Computed values

Formula; Space group; Case; Theory; Remark; Highest phonon wavenumber at q = 0 (without LO–TO splitting) [1/cm]; experiment
tetragonal cesium aluminum hydride (Cs2AlH5); P4/mmm, #123; -; PBEsol+D3(BJ); without LO-TO splitting; 1489; -
tetragonal barium ruthenium arsenide (BaRuAs); P4/nmm, #129; in the unit cell of BaRuP; r²SCAN; without LO-TO splitting; 279; -
tetragonal HgSn4SeTe4; I4mm, #107; -; PBEsol; "doubtful: the cells may differ in a second way, such as a distortion that only some of them made, so their differences needn't come from the stated change; without LO-TO splitting"; 121; -
rhombohedral InAl4SbAs4; R3m, #160; +1% equibiaxial strain in (11-20); LDA; without LO-TO splitting; 373; -
orthorhombic SrHfO3 (strontium hafnate); Cmcm, #63; -1% equibiaxial strain in (001); PBEsol; without LO-TO splitting; 820; -
monoclinic scandium indium aluminum nitride (Sc2InAl2N5); C2/m, #12; +2% equibiaxial strain in (001); r²SCAN; without LO-TO splitting; 736; -
monoclinic Ga2Te2BrI; Cm, #8; in the unit cell of Al2Te2BrI; optPBE-vdW; without LO-TO splitting; 267; -
tetragonal titanium iridium silicide (Ti2IrSi3); P4/mmm, #123; -; PET-OMat-S (machine-learned potential); without LO-TO splitting; 404; -
HfSi; Cmcm; -; r²SCAN; without LO-TO splitting; 418; -
trigonal Zn8S3SeTe4; P3m1, #156; -; r²SCAN; without LO-TO splitting; 326; -
delta-Pd2Al3; P-3m1, #164; external pressure of 1.5 GPa; PET-OMAD-S (machine-learned potential); without LO-TO splitting; 344; -
tetragonal calcium ruthenium cobalt silicide (CaRuCoSi2); I-4m2, #119; -; MACE-MPA-0 (machine-learned potential); without LO-TO splitting; 360; -
In5Ga2N3As4; R3m; -; PET-OMAD-S (machine-learned potential); without LO-TO splitting; 556; -
orthorhombic Au3SeF2; Immm, #71; -; PBEsol; without LO-TO splitting; 277; -
orthorhombic titanium nickel germanide (TiNiGe); Pnma, #62; -; r²SCAN; without LO-TO splitting; 314; -
tetragonal Ti-V-W compound TiVW6; P4/mmm, #123; -; PET-MAD-S 1.6 (machine-learned potential); without LO-TO splitting; 275; -
BaSrCa2P2O; I4mm; +1% uniaxial strain along [001]; r²SCAN; without LO-TO splitting; 385; -
tetragonal MoB (molybdenum monoboride); I4_1/amd, #141; +0.8% equibiaxial strain in (100); PBEsol; without LO-TO splitting; 679; -
trigonal CsLaS2O8; P-3m1, #164; -; r²SCAN; without LO-TO splitting; 1280; -
trigonal InSiS3; P-31m, #162; -; rVV10; without LO-TO splitting; 555; -
tetragonal Hf2SiGeO8; I-4m2, #119; -; LDA; without LO-TO splitting; 997; -
A15 Cr3Pt; Pm-3n; at 4.5 GPa; HSE06; "doubtful: the run may have ended in a false, metastable or unconverged electronic or spin state; without LO-TO splitting"; 253; -
chalcopyrite magnesium silicon nitride; I-42d, #122; -; PBEsol; without LO-TO splitting; 866; MgSiN2 (wurtzite-derived orthorhombic, Pna21): highest zone-centre phonon 1026 cm⁻¹ (powder, Raman)
tetragonal La-Pd-In-Ga compound LaPdInGa2; I-4m2, #119; -; HSE06; without LO-TO splitting; 229; -